Task: estimate the revPBE result for orthorhombic tridymite (SiO$_2$) [C222$_1$, orthorhombic] (+4.5% strain along the [010] axis, no transverse cell relaxation).
Answer: calculated band gap 5.48 eV
When unstrained SiO2 (quartz, P3121) is measured, the band gap is 9.0 eV (approximate).

Task: estimate the LDA result for PbGe5C2 [P3m1].
Answer: energy of formation 1.18 eV per atom

Q: What does mBJ give for AlIn$_3$N$_4$ [Pm, monoclinic]?
A: The calculated smallest direct gap is 1.380 eV.

Task: estimate the GGA-PBEsol result for a two-dimensional crystal of Sb$_2$Se$_3$ (biaxial strain ε$_∥$ = +2%).
Answer: electron affinity 4.62 eV

Q: What does GGA-PBEsol give for Ir$_2$Sr$_2$O$_5$ [P4/mmm, tetragonal]?
A: The lattice constant a is 5.567 Å, the lattice constant c is 3.905 Å, the density is 8.777 g/cm³ and the mean distance to the nearest neighbour is 2.138 Å.

Task: estimate the GGA-PBEsol result for a two-dimensional crystal of SnSSe.
Answer: mean in-plane Young's modulus of the sheet 64.77 N/m

Q: What does GGA-PBE give for NiAs-type SnPt [P6$_3$/mmc, hexagonal] (remark: without LO-TO splitting)?
A: The top optical phonon is 178 cm⁻¹.

Task: estimate the GGA-PBEsol result for NbVCN [P3m1, trigonal] (under biaxial strain of +3% in the (11$\bar{2}$0) plane).
Answer: density of states within about 0.2 eV of the Fermi level 0.519 states/eV per atom and mean Fermi velocity 3.355 10⁵ m/s

Q: What does rev-vdW-DF2 give for GeSi6C7 [R3m] (at 4.5 GPa)?
A: The density of states within about 0.4 eV of the Fermi level is 0.208 states/eV per atom.

Q: What does r2SCAN+rVV10 give for a two-dimensional crystal of SnBaO$_2$ (in the PbSnO$_2$ lattice) (remark: doubtful)?
A: The electron affinity is 3.72 eV.

Task: estimate the PET-OMAD-S (machine-learned potential) result for HgAl2Se4 [Fd-3m].
Answer: shear modulus (Hill average) 30.21 GPa, Young's modulus (Hill average) 79.05 GPa, elastic constant C11 85.52 GPa, elastic constant C12 60.26 GPa, elastic constant C44 53.45 GPa and Poisson's ratio (Hill average) 0.308

Task: estimate the GGA-PBEsol result for Al [Fm-3m] (at 12 GPa).
Answer: volume 14.4 Å³ per atom
In the lab, Al (Fm-3m) at ambient pressure shows a volume of 16.60 Å³/atom (diffraction).

Q: What does GGA-PBE give for Si$_2$CGe [R3m, rhombohedral] (uniaxial [0001] strain of +1.5%)?
A: The volume is 15.3 Å³ per atom.

Q: What does HSEsol give for Ga$_6$ScLuN$_8$ [C2/m, monoclinic]?
A: The calculated band gap is 0.97 eV.

Q: What does PBEsol+D3 give for AlTlMg$_2$ [F$\bar{4}$3m, cubic] (in the Mg$_2$TlIn lattice) (remark: doubtful)?
A: The mean Fermi velocity is 9.094 10⁵ m/s.

Q: What does GGA-PBEsol give for InNa$_3$F$_6$ [Fm$\bar{3}$m, cubic]?
A: The volume is 15.1 Å³ per atom.

Q: What does SevenNet-l3i5 (machine-learned potential) give for Ni$_2$CdSi [P6$_3$/mmc, hexagonal]?
A: The energy of formation is -0.29 eV per atom.

Q: What does GGA-PBE give for cadmium dolomite (CdMgC$_2$O$_6$) (under biaxial strain of -0.5% in the (0001) plane)?
A: The energy relative to the unstrained cell is 0.438 meV/atom and the mean in-plane stress, positive in tension is -1.087 GPa.

Q: What does r2SCAN+rVV10 give for ZnGaInO$_4$ [R3m, rhombohedral]?
A: The calculated band gap is 1.67 eV.
As measured, ZnGaInO4 (R-3m) has a band gap of 3.27 eV (powder, optical gap).

Q: What does MACE-MPA-0 (machine-learned potential) give for Co$_2$TaTiSi$_2$ [Pmn2$_1$, orthorhombic] (uniaxial [001] strain of +1%)?
A: The energy relative to the unstrained cell is 1.012 meV/atom and the uniaxial stress, positive in tension is 2.460 GPa.

Q: What does GGA-PBEsol give for TlAgSr$_2$O$_4$ [P4/mmm, tetragonal] (remark: doubtful: it includes the strain energy of another functional's geometry)?
A: The energy of formation is -1.47 eV per atom.

Task: estimate the r²SCAN result for PbMgO$_3$ [R$\bar{3}$, rhombohedral] (5 GPa).
Answer: calculated smallest direct gap 1.919 eV

Q: What does HSE06 give for a two-dimensional crystal of MoWS$_2$Se$_2$?
A: The calculated band gap is 2.19 eV.

Q: What does optB86b-vdW give for WS$_2$ [P6$_3$/mmc, hexagonal] (under biaxial strain of -1.2% in the (0001) plane)?
A: The lowest optical phonon at the zone centre (negative if imaginary) is 26.36 cm⁻¹.